Calculated properties

1. Al2BeSiN4 [No. 82]: DFT (r2SCAN) static dielectric constant 8.4
2. Cd2MgCaTe4 [No. 31]: hybrid DFT (HSE06) volume 37.2 Å³/atom
3. TlK2SbTe3 [No. 198]: DFT (PBEsol) computed least direct gap 1.17 eV, computed band gap with spin-orbit coupling 1.00 eV
4. TiHfPb2O6 [No. 146]: DFT (r2SCAN) bulk modulus 34 GPa
5. GaVO4 [P2/c]: r²SCAN, quasi-harmonic to first order mean linear thermal expansion at 300 K by r2SCAN 17.3 10⁻⁶/K, mean linear thermal expansion from 300 to 1000 K by r2SCAN 18.8 10⁻⁶/K, mean Grüneisen parameter at 300 K by r2SCAN 0.34, thermal pressure coefficient at 300 K by r2SCAN 0.67 MPa/K
6. PdBiLa4Se3 [No. 160]: r²SCAN+rVV10 net magnetic moment 0.00 μB/atom
7. GaOs4Si3 [No. 123], start: r²SCAN: G₀W₀@r²SCAN lifetime of electrons at 2 eV by G0W0 13.0 fs, inelastic mean free path of electrons at 2 eV by G0W0 5.4 nm, lifetime of holes at 2 eV by G0W0 8.1 fs, inelastic mean free path of holes at 2 eV by G0W0 3.6 nm, inelastic mean free path of electrons at 5 eV by G0W0 3.3 nm
8. Be8Si3 [Ibam]: DFT (r2SCAN) formation energy 0.37 eV/atom
9. InBiS3 [No. 11]: hybrid DFT (HSE06) computed least direct gap 2.15 eV; vs lab value: InBiS3 (Pnma): band gap 1.3 eV (film, 500 nm, optical absorption)
10. Ca2RuPdH6 [Fm-3m], temperature: 600, bands: hse06, doping: 21: Boltzmann transport at a constant relaxation time (r²SCAN's bands fitted to HSE06's, with spin-orbit coupling) Seebeck coefficient with 10²¹ holes per cm³ at 600 K from the bands alone 144 μV/K, conductivity mass with 10²¹ holes per cm³ at 600 K 0.42 mₑ, complexity factor with 10²¹ holes per cm³ at 600 K 17.6, peak power factor with holes at 600 K for 10 fs 141.7 μW/(cm K²), peak power factor with holes at 600 K for 10 fs along the best axis 141.7 μW/(cm K²), ratio of the best axis's peak power factor with holes at 600 K to the worst axis's at that doping 1.0
11. Sm3LiSiSe3S4 [No. 173], carriers: holes, per-atom: 0.1: DFT (r2SCAN) superconducting temperature with 0.1 holes per atom in r2SCAN 2.5 K, superconducting temperature by anisotropic theory with 0.1 holes per atom in r2SCAN 2.6 K, electron-phonon coupling λ with 0.1 holes per atom in r2SCAN 0.55, logarithmic mean energy of the phonons that couple with 0.1 holes per atom in r2SCAN 14.1 meV
12. In3GeO6 [No. 36]: DFT (PBEsol) phonon-limited resistivity at 300 K along the best direction 19.48 μΩ cm, ratio of the highest to the lowest resistivity by direction 1.55, phonon-limited resistivity at 77 K by Ziman's formula 2.12 μΩ cm, rise of the phonon-limited resistivity with temperature at 300 K 0.448 % per K, Drude lifetime of the electrons at 300 K 20.7 fs, plasma energy in PBEsol 3.07 eV
13. AlAcO3 [No. 221]: DFT (r2SCAN) density 8.72 g/cm³, energy above competing phases -111 meV/atom, cohesive energy 6.72 eV/atom
14. Al2GaFeO6 [No. 146], temperature: 300, grain: 20: Boltzmann equation in r²SCAN+U mean width of the phonons, as a share of their frequency, at 300 K by the Boltzmann equation in r2SCAN+U 1.30 %, share of the lattice thermal conductivity that is tunnelling between modes at 300 K by the Boltzmann equation in r2SCAN+U 3.00 %
15. magnesium polonide (MgPo) [No. 216], temperature: 300: DFT (r2SCAN) lattice thermal conductivity along c at 300 K by the Boltzmann equation in r2SCAN 10.25 W/(m K)
16. IrOsHfSc [No. 216]: DFT (r2SCAN) phonon-limited resistivity at 300 K along the best direction in r2SCAN 11.32 μΩ cm, ratio of the highest to the lowest resistivity by direction in r2SCAN 1.00, phonon-limited resistivity at 77 K by Ziman's formula in r2SCAN 1.66 μΩ cm, rise of the phonon-limited resistivity with temperature at 300 K in r2SCAN 0.367 % per K, Drude lifetime of the electrons at 300 K 82.7 fs, plasma energy in r2SCAN 2.29 eV
17. AuPt2CaB [No. 107]: DFT (r2SCAN) net magnetic moment 0.00 μB/atom
18. MgGe3Te4 [No. 221]: r²SCAN+rVV10 volume 26.1 Å³/atom
19. Te2S4O6F2 [No. 2]: HSE06+D3 formation energy -1.04 eV/atom
20. open-framework elemental silicon (Si24) [No. 63]: DFT (r2SCAN) electronic permittivity by r2SCAN 11.38; vs lab value: Si (Fd-3m): electronic permittivity 11.7 (from n squared)
21. Be2MgS3 [No. 36]: r²SCAN+rVV10 shear modulus 43 GPa, Young's modulus 110 GPa
22. Ti10Co2N5I3 [No. 115], wavelength: 555, thickness: 200: DFT (r2SCAN) least plasma energy over polarisations 0.01 eV, ratio of the second-greatest to the greatest of the three principal plasma energies 1, reflectance at 555 nm 31 %, plasmonic quality −ε1/ε2 at 555 nm 0.00, lightness L* 63, redness a* 8
23. Hg2Cu2AsI3 [No. 115], temperature: 600: PET-OMat, anharmonic (SCPH), on a structure that the potential relaxed and DFT didn't lowest static frequency in the superlattice at 600 K by SCPH in a learned potential 3 cm⁻¹, static frequency of the softest mode that doubles the cell at 600 K by SCPH in a learned potential 3 cm⁻¹, static frequency of the lowest optical mode at Γ at 600 K by SCPH in a learned potential 20 cm⁻¹, static frequency of the lowest optical mode at Γ, if it's polar, at 600 K by SCPH in a learned potential 20 cm⁻¹, anharmonicity σ, with zero-point motion, at 600 K by SCPH in a learned potential 0.58, volume at 600 K by SCPH in a learned potential 33.06 Å³ per atom
24. zinc metavanadate (ZnV2O6) [No. 60]: DFT (r2SCAN) shear modulus 61 GPa, Young's modulus 163 GPa